{"formula": "stishovite (O₂Si)", "sg": "P4₂/mnm", "xc": "BKS (force field)", "volume [Å³/atom]": 7.6, "experiment": "volume = 7.77 Å³/atom (diffraction)"}
{"formula": "orthorhombic Ba₃S₆Sr", "sg": "Imm2", "xc": "r2SCAN", "volume [Å³/atom]": 28.0}
{"formula": "tetragonal CdS₅Zn₄", "sg": "I4̄m2", "xc": "PBE", "volume [Å³/atom]": 21.2}
{"formula": "tetragonal NbSi₃V₄", "sg": "I4/mcm", "xc": "PBEsol", "volume [Å³/atom]": 13.4}
{"formula": "rhombohedral GeSn", "sg": "R3̄m", "xc": "MACE-MPA-0 (machine-learned potential)", "volume [Å³/atom]": 28.9}
{"formula": "orthorhombic Ag₂AuIn₂", "sg": "Fmm2", "xc": "PBEsol", "volume [Å³/atom]": 19.4}
{"formula": "monoclinic GePt₂Si", "sg": "P2₁/m", "xc": "MACE-MPA-0 (machine-learned potential)", "volume [Å³/atom]": 16.0}
{"formula": "tetragonal NbO₁₀P₂Ta", "sg": "P4mm", "xc": "LAK", "volume [Å³/atom]": 12.1}
{"formula": "orthorhombic AgAsK₂", "sg": "Cmcm", "xc": "PBEsol", "volume [Å³/atom]": 29.0, "experiment": "AgAsK2 (C2221): volume = 29.86 Å³/atom (diffraction)"}
{"formula": "tetragonal BrIK₂", "sg": "P4/mmm", "xc": "PBE", "volume [Å³/atom]": 36.7}
{"formula": "hexagonal C₂SiTi", "sg": "P6₃mc", "xc": "PBEsol", "volume [Å³/atom]": 11.5}
{"formula": "cubic Al₃As₄Ga", "sg": "P4̄3m", "xc": "PET-MAD-S 1.6 (machine-learned potential)", "volume [Å³/atom]": 22.9}